Simulation summary

GaMg2 in #189 / PBEsol / theoretical band gap E_g: 0.0 eV
ordered Ge0.125Si0.875 in #121, ε_biax = +3% in the (001) plane, all other strains zero / HSE03 / theoretical band gap E_g: 0.8 eV
Ca5MgSSe5 in #8 / PET-OMat-S+D3(BJ) (machine-learned potential) / K_0: 55 GPa
BaZnOS (barium zinc oxysulfide) in #186 / PBEsol / V/N: 21 A^3/atom; vs expt.: BaZnOS (Cmcm): volume 19.47 Å³/atom (240 K, diffraction)
BaCdCu in P-6m2 / vdW-DF2 / wavenumber of the lowest-lying optical phonon at the Brillouin zone centre (negative if imaginary): 60.25 cm^-1
GaSc3 in #139 / OFR2 / V/N: 21 A^3/atom
KGeAs in P3m1 / PBEsol (remark: doubtful: the gap is so narrow that the bands may be inverted) / reciprocal of the direction-averaged inverse hole effective mass: 0.252 m_e
Na2O6TeTi in #146 / SCAN+rVV10 / V/N: 12 A^3/atom
BiCa2OSbSr2 in #107 / HSE06 / theoretical smallest valence-to-conduction band gap at the same k-point: 1.532 eV
chalcopyrite zinc silicon diarsenide, at 1.5 GPa / DD-RSH-CAM / theoretical band gap E_g: 1.7 eV; vs expt.: ZnSiAs2 (chalcopyrite, I-42d) at ambient pressure: band gap 1.7 eV (298 K)
ordered Cd0.2Mg0.6Zn0.2S0.4Te0.6 in #8, ε_biax = -2.4% in the (001) plane, all other strains zero / PBEsol (remark: without LO-TO splitting) / highest optical phonon frequency at Γ: 369 cm^-1
Mg2PN3 in Cmc21, -2% biaxial strain in the (100) plane / r2SCAN / wavenumber of the lowest-lying optical phonon at the Brillouin zone centre (negative if imaginary): 254.1 cm^-1 / lattice thermal conductivity at 300 K, averaged over x, y and z: 29.10 W m⁻¹ K⁻¹ / directionally averaged lattice thermal conductivity at 300 K without isotope scattering: 29.88 W m⁻¹ K⁻¹
CaGe2PtSi in #107, (110)-plane biaxial strain: +1.2% / PET-OMat-S (machine-learned potential) (remark: without LO-TO splitting) / highest optical phonon frequency at Γ: 346 cm^-1
AlN2Ta2V in #129 / LDA / V/N: 12 A^3/atom
HfInZnZr in #139, at 15 GPa / PBEsol / wavenumber of the lowest-lying optical phonon at the Brillouin zone centre (negative if imaginary): 89.65 cm^-1
Al4ScZr in #216 / LDA / density of states within about 0.2 eV of the Fermi energy: 0.395 states/eV per atom